Simulation summary

At the GGA-PBEsol level, ZrAgCu₄ in F4̄3m shows a DOS within ~0.2 eV of E_F of 0.558 states/eV per atom.
According to r²SCAN, CdSn₃TeSSe₂ in Amm2 has a ΔH_f of -0.4 eV/atom.
According to LDA (VWN), Zn4NiAu in P4/mmm (on the lattice of Pt4NiAu) has a DOS within ~0.2 eV of E_F of 0.374 states/eV per atom.
At the HSE06 level, YScN₂ in P3m1 shows a calculated direct band gap of 1.694 eV.
At the r²SCAN level, AuGeSiP₃ in Cm (in the AgGeSiP₃ lattice) shows a mean nearest-neighbour distance of 2.290 Å and an average nearest-neighbor distance at the 4-coordinate Au site of 2.431 Å.
According to GGA-PBEsol, Ga₂Al₃N₃P₂ in R3m has a mean atomic volume of 14 Å³ per atom.
According to r2SCAN+rVV10, ordered ZrPtSe₃.₅Te₀.₅ in P3m1 (remark: without LO-TO splitting) has a highest-frequency Γ mode without LO–TO splitting of 263 1/cm.
At the HSE06 level, Sc₂Zr₂Cd in I4/mmm shows a calculated energy band gap of 0.0 eV.
According to GGA-PBEsol, LaMn₂AlGaGe in P4mm has a DOS within ~0.2 eV of E_F of 0.759 states/eV per atom, a spin polarisation near the Fermi level of -54.50 % and a highest spin moment of any atom of 0.924 Bohr magnetons.
At the TM level, Co₃PtAl₄ in R3 shows a DOS within ~0.4 eV of E_F of 0.612 states/eV per atom, a spin polarisation near the Fermi level of -13.09 % and a highest spin moment of any atom of 0.696 Bohr magnetons.
At the LDA level, In₂SnI₄ in C2/m (under 2 GPa) shows a mean atomic volume of 33 Å³ per atom.
At the LDA level, LiAuC₂ in P6̄m2 shows a mean atomic volume of 15 Å³ per atom.
At the HSE06 level, antiperovskite La₃AlC shows a DOS within ~0.4 eV of E_F of 0.519 states/eV per atom.
Experimentally, BeSiN2 (Pna21) has a = 2.869, c = 4.668 Å (mean value; basic cell, superstructure ignored, on the paper's own axes). Experimentally, unstrained BeSiN2 (Pna21) has a density of 3.24 g/cm³ (298 K, X-ray). At the r²SCAN level, orthorhombic BeSiN2 in Pna21 (+1.6% biaxial strain in the (001) plane) shows a cell length a of 5.050 Å, a lattice parameter b of 5.833 Å, a lattice constant c of 4.651 Å, a crystallographic density D_x of 3.156 g/cm3, a mean nearest-neighbour distance of 1.755 Å and a shortest center-to-vertex distance in the Be coordination polyhedron of 1.769 Å.
According to GGA-PBEsol, NbAuB in P-62m has a calculated energy band gap of 0.0 eV.
At the MACE-MPA-0 (machine-learned potential) level, Al₂B₂SbAs₃ in Cm shows a ΔH_f of 0.1 eV/atom.
According to rev-vdW-DF2, ordered ReSSe₀.₅Te₀.₅ in P3m1 has a mean atomic volume of 20 Å³ per atom.
At the r²SCAN level, osmium disilicide in Fm3̄m (in the FeSi₂ lattice) shows a DOS within ~0.2 eV of E_F of 0.498 states/eV per atom and a Fermi velocity averaged over the Fermi surface of 7.871 10⁵ m/s.
At the PET-MAD-S 1.6 (machine-learned potential) level, KGaSnS₄ in I4̄ (under biaxial strain of -1.5% in the (001) plane) shows an E_strain of 1.737 meV atom⁻¹ and a mean in-plane stress (negative in compression) of -0.661 GPa.
At the TASK level, CdAl4Sb4S in R3m shows a harmonic mean of the directional hole effective masses of 0.275 m₀.
According to GGA-PBEsol, CaNa₂SiSTe₃ in Cm has a lowest zone-center optical phonon frequency (negative if imaginary) of 52.37 1/cm.
At the HSE06 level, CdCrF₆ in R3̄ shows a magnetic moment per atom of 0.2 μB/atom.
According to r2SCAN+rVV10, BiSbSTeSe in Cm has a mean atomic volume of 29 Å³ per atom.
Measurements on ScVO4 (I41/amd) at ambient pressure find an optical gap of 3.49 eV (77 K, lowest band of the luminescence excitation spectrum). At the LDA level, scandium vanadate in P2/c (under 12 GPa) shows a calculated direct band gap of 2.076 eV.